Simulation summary

formula, symmetry, case, functional, remark, result, experiment
Ba3O(110), Cmme, 12.0-Å-thick slab, DFT-HSE06, -, density of states within about 0.2 eV of the Fermi level 0.848 states/eV per atom, -
ScNiAlN(101), P4/nmm, 9.4-Å-thick slab, BEEF-vdW, -, work function 3.89 eV, -
corundum-type divanadium trioxide, R-3c, "Mg-for-vanadium substitution (Mg_V), 1 of 16 replaced", TASK, -, density of states within about 0.4 eV of the Fermi level 0.534 states/eV per atom; spin polarisation near the Fermi level 100 %; net spin moment of the cell 29 μB; largest spin moment on one atom 2.066 μB, -
Ta2W3C5, P-6m2, -, DFT-r2SCAN, -, density of states within about 0.4 eV of the Fermi level 0.400 states/eV per atom, -
SnGe2, I4_1/amd, "As-for-Sn substitution (As_Sn), 1 of 10 replaced", DFT-r2SCAN, -, density of states within about 0.4 eV of the Fermi level 0.147 states/eV per atom, -
K4BeP2(11-20), R-3m, 13.8-Å-thick slab, vdW-DF3-opt1, -, electron affinity 2.47 eV, -
RuPd5GeSi2(110), Amm2, 3.5-Å-thick slab, DFT-r2SCAN, -, surface energy 1.56 J/m², -
ordered SnS0.5Te0.5(010), Pmc2_1, 13.8-Å-thick slab, DFT-r2SCAN, -, ionization potential 4.86 eV, -
Co3In7, Im-3m, -, PBEsol+DMFT, -, largest lasting moment of a d shell in the paramagnet 0.535 μB; largest instantaneous moment of a d shell 1.460 μB, -
Ta2BSe2, -, "P-for-Se substitution (P_Se) in a sheet, 1 of 14 replaced", DFT-r2SCAN, -, lattice constant a 3.377 Å; height between the outermost atoms 5.912 Å; mean distance from the doped site to its 3 nearest neighbours 2.486 Å; change in area per atom -0.328 %, -
TaVO5, Pnma, "Zn-for-vanadium substitution (Zn_V), 1 of 4 replaced", MS-B86bl, doubtful: it includes the strain energy of another functional's geometry, substitution energy 9.33 eV, -
Ba3SbO6, R-3, "Sn-for-Sb substitution (Sn_Sb), 1 of 4 replaced", DFT-r2SCAN, -, density of states within about 0.4 eV of the Fermi level 0.890 states/eV per atom, -
ZrPd2Al5, -, "(100)-oriented film, approximately 10 Å thick, indexed in the ordered unit cell, with In on the outermost Al sites", DFT-r2SCAN, -, work function 4.27 eV, -
Pd3AuSn2Sb6, R-3, "Ag-for-Pd substitution (Ag_Pd), 1 of 6 replaced", r2SCAN+rVV10+SOC, -, density of states within about 0.4 eV of the Fermi level 0.421 states/eV per atom, -
ordered Ta2Mo0.5W0.5O6, C2/m, -, DFT-PBEsol, doubtful, volume 11.3 Å³ per atom, -
MgCdZnTe3, -, "(010)-oriented film, approximately 9 Å thick, indexed in the ordered unit cell, with S on the outermost Te sites", DFT-r2SCAN, -, ionization potential 5.79 eV, -
ordered Mg0.4Cd0.6Se0.4Te0.6(100), Imm2, 8.9-Å-thick slab, DFT-PBEsol, "doubtful: the cells may differ in a second way, such as a distortion that only some of them made, so their differences needn't come from the stated change", electron affinity 3.96 eV, -
AgGaS2, Pna21, "Sb substituting for S (site 2 of 2), 1 in 16", DFT-HSE06, -, computed widest gap near the Fermi level 1.003 eV; computed gap between filled and empty levels 1.003 eV; net spin moment of the cell 1 μB; largest spin moment on one atom 0.279 μB, "AgGaS2 (Pna21): band gap 2.7 eV (nanostructure, 295 K, optical absorption)"
VAl5, -, "(10-10)-oriented film, film thickness ca. 13 Å, Miller–Bravais indices {11-20} in the hexagonal parent, In substitution at the outermost Al positions", HSE03, -, density of states within about 0.2 eV of the Fermi level 0.376 states/eV per atom; spin polarisation near the Fermi level -18.43 %; largest spin moment on one atom 2.706 μB, -
CdGa2SnO6, C2/c, -, r2SCAN-L, doubtful, hole mass (harmonic mean over directions) 3.077 m_e, -
bcc elemental chromium, -, -, SCAN+rVV10, -, density of states within about 0.4 eV of the Fermi level 0.661 states/eV per atom, -
Ba4O3, P-43m, "Sr substituting for Ba, 1 in 16", evGW0@r2SCAN, -, computed widest gap near the Fermi level 0.743 eV; computed gap between filled and empty levels 0.299 eV, -
Ca6Si2SO, C2/m, -, DFT-PBEsol, -, transverse speed of sound in a polycrystal 3.091 km/s; elastic Debye temperature 358.2 K, -
YNi2Zn3, P6/mmm, "Sr-for-Y substitution (Sr_Y), 1 of 6 replaced", DFT-PBEsol, -, density of states within about 0.4 eV of the Fermi level 0.586 states/eV per atom, -